Calculated properties

Compound, Space group, System, Theory, Result, expt.
hexagonal Na3Bi, P63/mmc, -, r²SCAN+rVV10, shear modulus 13 GPa; Young's modulus 32 GPa, -
Ni3Fe2GeO8, "R-3m, No. 166", -, r²SCAN+U, density 5.68 g/cm³; energy above competing phases 15 meV/atom, -
Sr2CrRuO6, "Pmma, No. 51", -, r²SCAN+U, largest atomic moment 2.25 μB; magnetisation 0.00 T; lead of parallel spins over the best other order -204 meV per magnetic atom, -
ZnP2O6 (zinc metaphosphate), "P21, No. 4", -, r2SCAN, density 2.60 g/cm³; energy above competing phases 26 meV/atom; cohesive energy 5.00 eV/atom, ZnP2O6 (amorphous): density = 2.88 g/cm³ (melt-quenched glass)
BaAl2Te4, "Cccm, No. 66", -, r²SCAN+rVV10, formation energy -1.06 eV/atom, -
TlAlF4 (thallium tetrafluoroaluminate), "C2/c, No. 15", -, DD-r²SCANH with spin-orbit coupling, theoretical band gap 6.86 eV, -
BaGa2Se4, "Cccm, No. 66", -, r²SCAN+rVV10, volume 28.6 Å³/atom, -
PbMnI4, "R-3m, No. 166", -, r²SCAN+rVV10, volume 37.6 Å³/atom, -
TaRe2Si, "Fm-3m, No. 225", -, r2SCAN, volume 14.7 Å³/atom, -
PbCdF4, "I41/amd, No. 141", -, r2SCAN, density 7.29 g/cm³; energy above competing phases 19 meV/atom; cohesive energy 3.74 eV/atom, -
PbBeSiO4, Cc, -, PBE, theoretical band gap 4.05 eV, -
Sc6NiSi2, "P-62m, No. 189", -, PBE, largest atomic moment 0.25 μB; magnetisation 0.17 T; size of the spin polarisation at Fermi level 66 %; lead of parallel spins over the best other order 7 meV per magnetic atom, -
Cr2OsO6, "P42/mnm, No. 136", -, r²SCAN+U, magnetisation 0.00 T; lead of parallel spins over the best other order -19.1 meV per magnetic atom, -
TaN (tantalum(III) nitride), "I4/mcm, No. 140", -, r2SCAN, volume 13.9 Å³/atom, TaN (P6/mmm): volume = 11.31 Å³/atom (diffraction)
HgGeTeO6, "P312, No. 149", -, r2SCAN, formation energy -1.17 eV/atom, -
KNaSmNbO5, "P4/nmm, No. 129", -, HSE06, density 4.79 g/cm³; energy above competing phases -17 meV/atom, -
Ta3SI7, P3m1, "gap: HSE06, wavelength: 808, thickness: 500", "r²SCAN+rVV10 with independent particles and HSE06's gap, at long wavelengths", long-wave refractive index by independent particles 2.85; long-wave birefringence by independent particles 0.315, -
Ga2Al4O9, "P-3c1, No. 165", -, r2SCAN, electronic permittivity by r2SCAN 3.35, -
K2YGaTe4, "P-1, No. 2", -, r2SCAN, net magnetic moment 0.00 μB/atom, -
Ti2MoCu2, I4/mmm, -, r2SCAN, theoretical band gap 0.00 eV, -
Rb2MgCrF6, "Cmmm, No. 65", -, r²SCAN+U, lead of parallel spins over the best other order -2 meV per magnetic atom, -
CsCl-type lithium auride, "Pm-3m, No. 221", -, PBE, volume 15.3 Å³/atom, -
RbInH2, Cmcm, -, G₀W₀@r²SCAN, least direct gap by G0W0 from r2SCAN 1.97 eV; excess of the least direct gap over the band gap by G0W0 from r2SCAN 0.02 eV, -
Ac3SbSe3, "R3c, No. 161", -, r²SCAN+rVV10, net magnetic moment 0.00 μB/atom, -
Li3YI6 (lithium yttrium iodide), "R-3, No. 148", -, r²SCAN+rVV10, theoretical band gap 3.47 eV, -
MnMo2O4, "R-3m, No. 166", -, r²SCAN+U, theoretical least direct gap 3.07 eV, -
Heusler ScPd2Ga, -, -, r2SCAN, net magnetic moment 0.00 μB/atom, -
LaCeNp2O6, "Pm, No. 6", -, r2SCAN, formation energy -3.51 eV/atom, -
CsTaO2F2, P-62m, -, r²SCAN+rVV10, volume 17.5 Å³/atom, -
BaThF6, P-6m2, -, HSE06, formation energy -4.14 eV/atom, -
AcCrO3, "Pm-3m, No. 221", -, r²SCAN+U, formation energy -3.20 eV/atom, -
Ra4CuO5, I4/m, -, r²SCAN+rVV10, formation energy -2.04 eV/atom, -